| crystal | symmetry | case | functional | remark | result | lab value |
|---|---|---|---|---|---|---|
| Rb2AgRhCl6 | - | (10-10)-cut slab, ca. 12 Å thick, in the ordered crystal's own setting, outermost Rb sites occupied by K | HISS | - | EA 3.01 eV | - |
| CsPO2H2 (010) | Pnma | 9.9-Å-thick slab | r2SCAN | - | IP 5.69 eV | - |
| Co2NiGa3 | P4/mmm | (110) surface, 5.9 Å film | PBEsol | - | work function φ 4.89 eV | - |
| RbCuO2 (100) | Cmcm | 9.7-Å-thick slab | HSE06 | - | mean distance to the closest neighbouring atom 2.042 Å; distance between the top and bottom atomic planes of the slab 7.391 Å; closest atom–atom distance 1.808 Å | - |
| ordered BaSn0.5Ge0.5 | P21/m | neutral missing germanium atom, supercell size: 32 atoms | PBEsol | - | DOS near EF (about ±0.4 eV) 0.565 states/eV per atom | - |
| ScZr8 | P6/mmm | - | PET-MAD-S 1.6 (machine-learned potential) | - | mean atomic volume 23.3 A^3/atom | - |
| Zr3IrRh2Zn3 | P-62m | - | PBEsol | - | single-crystal elastic constant C33 157.2 GPa; single-crystal elastic constant C44 66.51 GPa; isotropic Poisson ratio (VRH) 0.370; polycrystalline longitudinal sound velocity 4.745 km s⁻¹; polycrystalline shear wave velocity 2.153 km s⁻¹; Debye characteristic temperature from elastic data 284.9 K | - |
| Fr2NiHF3 | Fmm2 | - | PBEsol | - | enthalpy of mixing ΔH_mix from the I4/mmm end members Fr2NiH4 and Fr2NiF4 -28.02 meV/atom | - |
| MnPd2Ga | I4/mmm | - | PBEsol | - | minimum optical phonon frequency ω_min at the Γ point (imaginary modes negative) 103.9 cm^-1 | - |
| Cs2NaTiF6 | Fm-3m | - | PBEsol | - | mean atomic volume 16.6 A^3/atom | Cs2NaTiF6 (P-3m1): volume 17.47 Å³/atom (diffraction) |
| LaFeRuGe2 | I-4m2 | neutral missing ruthenium atom, relative to the pure elements, supercell of 25 atoms | PET-OMat-S (machine-learned potential) | - | formation energy 0.73 eV | - |
| MgMo2Si2 | P4/mbm | - | rev-vdW-DF2 | doubtful: it includes the strain energy of another functional's geometry | heat of formation -0.15 eV per atom | - |